* Ta2IrO6 in P-3m1: PBEsol density of states N(E) averaged over approximately E$_F$ ± 0.2 eV 0.477 states/eV per atom, isotropic shear modulus μ (Hill approximation) 87.72 GPa, isotropic Young's modulus in the Voigt–Reuss–Hill (VRH) scheme 237.7 GPa, elastic stiffness coefficient c$_{11}$ 411.4 GPa, elastic stiffness coefficient c$_{12}$ 207.0 GPa, elastic stiffness coefficient c$_{13}$ 209.5 GPa
* C4Te6 in P21/c, at 4 GPa: r2SCAN+D3(BJ) (remark: without LO-TO splitting) ω$_{max}$(Γ) 1425 cm-1
* Mn2Co2Al7 in C2/m: BEEF-vdW (remark: doubtful) mean atomic volume 13.6 A^3/atom
* ordered In$_{0.8}$Ga$_{0.2}$N in I$\bar{4}$m2: PBEsol mean atomic volume 14.6 A^3/atom
* ZnO in P3m1: vdW-DF3-opt1 direction-averaged hole mass m$_h$ (harmonic mean) 0.363 m₀ [lab value: ZnO (P63mc): hole mass = 0.59 m_e (overall value)]
* BiLu$_5$Se$_4$ in Immm: r2SCAN+SOC density of states N(E) averaged over approximately E$_F$ ± 0.2 eV 0.417 states/eV per atom
* C11H7AuIN in P-1, at 2 GPa: r2SCAN+D3(BJ) lattice constant a 4.402 Å, lattice parameter b 9.389 Å, lattice parameter c 11.85 Å, density 3.357 g/cm^3, average nearest-neighbor distance 1.244 Å, shortest H nearest-neighbour distance 1.079 Å [lab value: C11H7AuIN (P-1): a = 4.74, b = 9.804, c = 12.383 Å (single crystal, 296 K, single-crystal X-ray diffraction, on the paper's own axes)]
* ordered In$_{0.25}$Al$_{0.75}$As$_{0.75}$P$_{0.25}$ in Amm2: HSE06 calculated band gap E$_g$ 1.73 eV